Computed values

PET-OMAD-S (machine-learned potential) predicts that Hf3In in Fmmm has a V/N of 21 Å^3/atom.

MS-B86bl gives orthorhombic Al$_{2}$NP in Pmn2$_{1}$ a V/N of 15 Å^3/atom.

PBEsol gives SiGeSe4O12 in P-1 a V/N of 13 Å^3/atom.

optB88-vdW gives cubic ordered Cs$_{0.5}$Rb$_{0.5}$VN$_{2}$ in F$\bar{4}$3m a V/N of 18 Å^3/atom.

PET-OMAD-S (machine-learned potential) gives monoclinic ordered Ga$_{0.5}$Al$_{0.5}$P$_{0.75}$Sb$_{0.25}$ in C2 a V/N of 22 Å^3/atom.

HSE12s+SOC predicts that hexagonal LaRh$_{3}$Al$_{2}$ in P6/mmm has a V/N of 17 Å^3/atom.

EAM (force field) predicts that monoclinic MgAgAl$_{4}$ in C2/m (+2.4% biaxial strain in the (001) plane) has a V/N of 18 Å^3/atom.

PBEsol predicts that Zr2NbVN4 in P3m1 has a V/N of 11 Å^3/atom.

PBEsol gives cubic NbCoCu$_{4}$ in F$\bar{4}$3m a V/N of 12 Å^3/atom.

r2SCAN predicts that cubic MgHfIrZn in F$\bar{4}$3m has a V/N of 17 Å^3/atom.

As measured, BaSi2 (Pnma) has a volume of 29.03 Å³/atom (diffraction). CHGNet 0.3.0 (machine-learned potential) predicts that orthorhombic barium silicide has a V/N of 30 Å^3/atom.

r2SCAN gives rhombohedral ordered Mg$_{0.875}$Cd$_{0.125}$O in R$\bar{3}$m a V/N of 10 Å^3/atom.

r2SCAN gives trigonal MgZn$_{2}$S$_{3}$ in P31m a V/N of 21 Å^3/atom.

PET-OMat-S (machine-learned potential) gives monoclinic Ni$_{3}$PdAg in C2/c a V/N of 13 Å^3/atom.

PBEsol gives orthorhombic CaAg$_{2}$GeS$_{4}$ in I222 (+0.75% uniaxial strain along [100]) a V/N of 21 Å^3/atom.

PET-MAD-S 1.6+D3(BJ) (machine-learned potential) predicts that Cs2SrPbCl6 in Fm-3m has a V/N of 36 Å^3/atom.

vdW-DF2 gives orthorhombic Nb$_{3}$CuAu$_{2}$Zn$_{6}$ in Cmmm (-2.4% uniaxial strain along [010]) a V/N of 17 Å^3/atom.

PBEsol gives tetragonal Nb$_{3}$Mn$_{2}$Pd in P4/mmm a V/N of 15 Å^3/atom.

r2SCAN predicts that cubic Mn$_{2}$CoGe in F$\bar{4}$3m (+1.5% uniaxial strain along [001]) has a V/N of 13 Å^3/atom.

HSE06 gives Ta3Pd2 in I4/mmm (-1% biaxial strain in the (001) plane) a V/N of 17 Å^3/atom.

PET-OMAD-S (machine-learned potential) gives RbK2Bi in No. 225 a V/N of 40 Å^3/atom.

r2SCAN predicts that trigonal In$_{2}$Ga$_{4}$P$_{3}$Sb$_{3}$ in P3m1 has a V/N of 26 Å^3/atom.

MACE-MPA-0 (machine-learned potential) predicts that cubic BaInO$_{3}$ in Pm$\bar{3}$m has a V/N of 16 Å^3/atom.

PET-OMat-S (machine-learned potential) predicts that cubic BaSr$_{3}$Pd in Pm$\bar{3}$m has a V/N of 47 Å^3/atom.

HSE06 gives cubic TaCu$_{2}$In in Fm$\bar{3}$m (+2% biaxial strain in the (110) plane) a V/N of 16 Å^3/atom.

vdW-DF-cx gives trigonal Cs$_{3}$H$_{2}$F in P$\bar{3}$m1 a V/N of 29 Å^3/atom.

BLYP gives BaPtIn3 in I4mm a V/N of 30 Å^3/atom.

Experimentally, unstrained Ag3AuSe2 (I4132) has a volume of 20.62 Å³/atom (diffraction). PBEsol gives rhombohedral Ag$_{3}$AuSe$_{2}$ in R32 (+1% uniaxial strain along [11-20]) a V/N of 21 Å^3/atom.

SevenNet-0 (machine-learned potential) predicts that monoclinic Ba$_{4}$NiPt in P2/m has a V/N of 48 Å^3/atom.

optB88-vdW predicts that hexagonal NaAgF$_{2}$ in P6$_{3}$/mmc has a V/N of 14 Å^3/atom.

MACE-MPA-0 (machine-learned potential) predicts that tetragonal BeCu$_{2}$GeTe$_{4}$ in I$\bar{4}$2m has a V/N of 27 Å^3/atom.

Measurements on unstrained HfSiO4 (I41/amd) find a volume of 10.73 Å³/atom (diffraction). LDA predicts that hafnon (hafnium(IV) silicate) (+1% biaxial strain in the (110) plane) has a V/N of 11 Å^3/atom.